Calculated properties

When Mn2Sn (P4/nmm) is calculated with DFT (r2SCAN) (remark: doubtful), the lowest optical phonon at the zone centre (negative if imaginary) is 75.57 cm⁻¹.

We ran hybrid DFT (HSE06) on InAl3PSb3 (R3m) (-2% uniaxial strain along [11-20]) and found that its lowest optical phonon at the zone centre (negative if imaginary) is 42.39 cm⁻¹.

We ran hybrid DFT (HSE06) on La2PdCuZn4 (Amm2) and found that its volume is 20 Å³/atom.

We ran DFT (LDA) on Ge4SSeTe2 (R-3m) and found that its volume is 23 Å³/atom.

We ran DFT-PBEsol on CaPdBi2O6 (R3) (remark: doubtful) and found that its static dielectric constant is 34.

When Sr2Al3 (Fdd2) is calculated with vdW-DF3-opt2, the formation energy is -0.2 eV/atom.

We ran TM on GeMoTe3 (R-3) and found that its density of states within about 0.2 eV of the Fermi level is 0.373 states/eV per atom, its spin polarisation near the Fermi level is 28.86 % and its largest spin moment on one atom is 2.198 μB.

We ran EAM (force field) on Mo4W3Al (Pmmm) and found that its lowest optical phonon at the zone centre (negative if imaginary) is 91.08 cm⁻¹.

We ran hybrid DFT (HSE06) on BaSe2S (P-421m) (-3% uniaxial strain along [100]) and found that its lattice constant c is 4.379 Å, its density is 4.869 g/cm³, its mean distance to the nearest neighbour is 2.494 Å, its shortest distance from S to its first shell of neighbours is 2.227 Å, its longest distance from S to its first shell of neighbours is 2.227 Å and its mean transverse strain is 1.150 %.

When Hf2N2Te (Immm) is calculated with hybrid DFT (HSE06), the theoretical band gap is 1.5 eV.

When ZnHgSe2 (P3m1) is calculated with SevenNet-l3i5 (machine-learned potential), the formation energy is -0.4 eV/atom.

We ran DFT-PBEsol on LaSc2Zn (P4/mmm) (remark: doubtful) and found that its mean Fermi velocity is 2.810 10⁵ m/s.

When Cs3RbTl2In2Te4 (Pm) is calculated with DFT-PBEsol, the longitudinal speed of sound in a polycrystal is 2.070 km/s, the transverse speed of sound in a polycrystal is 1.055 km/s and the elastic Debye temperature is 100.8 K.

We ran DFT (LDA) on ScIn3 (Fm-3m) and found that its volume is 23 Å³/atom. Measurements on ScIn3 (Pm-3m) find a volume of 22.18 Å³/atom (diffraction).

When CuCOBr (Pmn21) is calculated with PET-OMAD-S+D3(BJ) (machine-learned potential), the lowest optical phonon at the zone centre (negative if imaginary) is 56.59 cm⁻¹.

We ran DFT-PBEsol on MnMo4 (R-3m) (remark: not the ground state) and found that its volume is 14 Å³/atom.